Calculations on orthorhombic CdCr2SeS3 (Imm2) with r2SCAN meta-GGA yield a volume of 20.2 Å³/atom. With diffusion Monte Carlo on cohesion (with LDA's fixed nodes, against r²SCAN+rVV10), we obtain for trigonal SrCa2P2 (P-3m1) a correction by diffusion Monte Carlo to the cohesive energy of -0.29 eV per atom. Calculations on tetragonal LaZnAl3 (I4mm) with r2SCAN meta-GGA yield a volume of 20.3 Å³/atom. Calculations on SrSi7P10 (P1) with HSE06 hybrid DFT yield a computed band gap of 1.36 eV. With r2SCAN meta-GGA, we obtain for triclinic FeMo3S4 (P-1) a volume of 17.0 Å³/atom. In experiments on it, the volume is 16.79 Å³/atom (diffraction). Calculations on cubic Ca3Ge (Pm-3m) with r2SCAN meta-GGA yield a formation energy of -0.37 eV/atom. Calculations on trigonal ordered CdTe0.8Se0.2 (P3m1) with G0W0 with spin-orbit coupling yield a computed band gap of 1.10 eV. When CdTe0.8Se0.2 (alloy, F-43m) is measured, the band gap is 1.43 eV (photoluminescence). Calculations on a rhombohedral Zr2Ru5Si3(11-20) slab (R-3m) with r2SCAN meta-GGA yield a surface energy of 2.08 J/m2. With r²SCAN+U, we obtain for tetragonal NiAlTeO6 (P4_2nm) a volume of 9.9 Å³/atom. With r2SCAN meta-GGA, we obtain for rhombohedral BaCo12Si6 (R-3m) (non-spin-polarized) a density of 6.85 g/cm³, a cohesive energy of 4.70 eV/atom and a states at Fermi level of 0.852 per eV per atom. With r2SCAN meta-GGA, we obtain for Zr6ZnSn (P-6m2) a formation energy of -0.25 eV/atom. With r²SCAN+rVV10, we obtain for rhombohedral NbW4 (R-3m) a computed band gap of 0.00 eV. With r²SCAN, under hydrostatic pressure, we obtain for Ga2GeSe (I-42d) a bulk modulus under hydrostatic pressure of 59.7 GPa. Calculations on TiVCu (P4/nmm) with r2SCAN meta-GGA yield a density of 6.42 g/cm³, an energy above competing phases of -1 meV/atom, a cohesive energy of 4.51 eV/atom and a states at Fermi level of 0.82 per eV per atom. Calculations on a tetragonal Ta2VO6(110) slab (P4_2/mnm) with r2SCAN meta-GGA yield a surface energy of 1.15 J/m2. Calculations on rhombohedral Co2Pd3 (R-3m) with r2SCAN meta-GGA yield a density of 10.76 g/cm³, an energy above competing phases of 74 meV/atom, a cohesive energy of 4.30 eV/atom and a states at Fermi level of 0.97 per eV per atom. With r2SCAN meta-GGA, we obtain for the (21-30) surface of CaNi5 (P6/mmm) a surface energy of 1.82 J/m2. Calculations on orthorhombic Th2Al2C3 (Pnnm) with derived from the RPA on the volume (on r²SCAN's orbitals) yield a mass of Th per volume by the RPA of 6.98 g/cm³. Calculations on monoclinic Sn5Se7 (C2/m) with r²SCAN+rVV10 yield a shear modulus of 18 GPa and a Young's modulus of 47 GPa. With r2SCAN meta-GGA, we obtain for body-centered tetragonal Li3BN2 a density of 1.79 g/cm³, an energy above competing phases of -200 meV/atom and a cohesive energy of 4.37 eV/atom. Measurements on Li3BN2 (α, tetragonal, P42212) find a density of 1.75 g/cm³ (experimental density). With r2SCAN meta-GGA, we obtain for an orthorhombic Li2B2S5(101) slab (Cmcm) a surface energy of 0.19 J/m2. With DFT (PBEsol), we obtain for triclinic Zr3V4Fe2 (P-1) a shear modulus of 50 GPa and a Young's modulus of 138 GPa. With r²SCAN+D4, we obtain for orthorhombic ZrGeTe4 (Cmc2_1) a density of 6.15 g/cm³ and an energy above competing phases of -26 meV/atom. Calculations on monoclinic ordered MgSiAs1.5P0.5 (C2) with r2SCAN meta-GGA yield a shear modulus of 34 GPa and a Young's modulus of 87 GPa.